First-principles data

hexagonal-diamond germanium in P6₃/mmc, +1.5% biaxial strain in the (0001) plane
functional: PBE
remark: doubtful; without LO-TO splitting
top optical phonon: 277 cm⁻¹
measured: unstrained Ge (4-layer polytype, P63/mmc): highest zone-centre phonon 299 cm⁻¹ (powder, Raman)

Ag₂TaNbO₆ in R3, +2% biaxial strain in the (0001) plane
functional: PET-OMat-S+D3(BJ) (machine-learned potential)
volume: 13 Å³ per atom

HfZrTiN₃ in C2/m, -0.5% biaxial strain in the (001) plane
functional: PET-OMat-S (machine-learned potential)
energy relative to the unstrained cell: 0.833 meV/atom
mean in-plane stress, positive in tension: -2.339 GPa

Pb2TiSiO6 in P4/mmm, at 7.5 GPa
functional: WC
computed band gap: 1.5 eV

Hf₂Ti₃CN₄ in R3m, +1.5% shear strain between [0001] and [1-100]
functional: SevenNet-l3i5 (machine-learned potential)
energy relative to the unstrained cell: 1.179 meV/atom
shear stress: 2.377 GPa

ordered Ge₀.₉Si₀.₁ in R3m, -1.5% biaxial strain in the (0001) plane, other dimensions held
functional: PBE0
remark: doubtful: the k-mesh, or the interpolation on it, may be too coarse
computed smallest direct gap: 1.766 eV

SnNiBr₄, two-dimensional crystal, on the lattice of CoNiBr4
functional: vdW-DF-cx
largest spin moment on one atom: 1.288 μB

Mo₂Si₅C₇ in R3m, at 4 GPa
functional: rSCAN
density of states within about 0.4 eV of the Fermi level: 0.252 states/eV per atom

SiO₂ (silicon dioxide) in C2/c, -4.5% uniaxial strain along [010], other dimensions held
functional: HSE06
computed smallest direct gap: 7.561 eV
measured: unstrained SiO2 (P42/mnm): optical gap 8.75 eV (single crystal, 290 K, optical absorption threshold)

K₁₀N₃I in P6̄m2
functional: PW91
bulk modulus: 14 GPa

Fe₂CoPd₅ in P4/mmm, -0.75% biaxial strain in the (100) plane
functional: WC
net moment: 1.2 μB per atom

K₂As₂SnS₆ in P3̄
functional: HSE06@PBE
computed smallest direct gap: 2.408 eV

HfZr₂NbO₈ in I4̄
functional: LDA
computed band gap: 0.0 eV

Pb₂ZrHfO₆ in P4/mmm
functional: PBEsol
remark: doubtful
mean electron mass: 0.26 electron masses

NbW in R3̄m
functional: PBE
remark: doubtful
mean Fermi velocity: 4.728 10⁵ m/s

BaPb₂Sn₃O₉ in P4/mmm, +1.5% uniaxial strain along [110]
functional: PBEsol
mean electron mass: 0.22 electron masses

Ta₂O₅ (tantalum(V) oxide) in Pbam
functional: PBE
volume: 18 Å³ per atom
measured: Ta2O5 (Pmmm): volume 12.73 Å³/atom (diffraction)

GdPtHgCd in F-43m
functional: PBEsol+U
density of states within about 0.2 eV of the Fermi level: 0.546 states/eV per atom
mean Fermi velocity: 7.147 10⁵ m/s
spin polarisation near the Fermi level: 5.68 %
largest spin moment on one atom: 7.086 μB

spinel cobalt(II) chromite in Fd3̄m
functional: PBEsol
volume: 10 Å³ per atom
measured: volume 10.34 Å³/atom (diffraction)

ordered W₀.₅Mo₀.₅ in P2/m, +3% biaxial strain in the (001) plane
functional: PBEsol
density of states within about 0.2 eV of the Fermi level: 0.554 states/eV per atom
energy relative to the unstrained cell: 41.64 meV/atom
mean in-plane stress, positive in tension: 13.64 GPa

Y₂AlN₃ in C2/m, on the lattice of Sc2AlN3
functional: PBE
remark: doubtful: the gap is so narrow that the bands may be crossed or inverted
computed band gap: 0.0 eV

Rb₂Sn₂O₃ in R3̄m, +0.5% biaxial strain in the (0001) plane
functional: PBE
strain normal to the (0001) plane: -0.117 %

Sc3InN4 in C2/m
functional: LDA
hole mass (harmonic mean over directions): 0.554 m_e

ordered In₁.₅Al₀.₅O₃ in R3, +2% biaxial strain in the (10-10) plane
functional: SevenNet-0 (machine-learned potential)
volume: 12 Å³ per atom

Eu₂NiP₃ in Pnma
functional: PBE+U
largest spin moment on one atom: 6.670 μB

B1 lead(II) telluride, +1.6% biaxial strain in the (111) plane
functional: HSE06
computed smallest direct gap: 1.003 eV
measured: unstrained PbTe (rocksalt, Fm-3m): smallest direct gap 0.32 eV (300 K)

Pb2SSe, sheet
functional: rev-vdW-DF2
remark: doubtful: the k-points may have missed a band edge, or a crossing of bands
electron affinity: 3.7 eV

YLuO₃ in R32
functional: SevenNet-0 (machine-learned potential)
shear modulus (Hill average): 63.77 GPa
Young's modulus (Hill average): 167.3 GPa
elastic constant C11: 258.4 GPa
elastic constant C12: 132.7 GPa
elastic constant C13: 99.93 GPa
elastic constant C33: 181.8 GPa

HAuO₂ in Pnma, at 10 GPa
functional: SCAN
remark: doubtful: it includes the strain energy of another functional's geometry
enthalpy relative to the Pmn21 structure: -137.0 meV/atom

In2AsSb in P-4m2
functional: optB88-vdW
volume: 27 Å³ per atom

CuPt-ordered InGaAs2 in R3m, +1% biaxial strain in the (0001) plane, other dimensions held
functional: PET-OMAD-S (machine-learned potential)
lowest optical phonon at the zone centre (negative if imaginary): 45.41 cm⁻¹

D023 zirconium trialuminide, at 8 GPa
functional: PW91
density of states within about 0.2 eV of the Fermi level: 0.256 states/eV per atom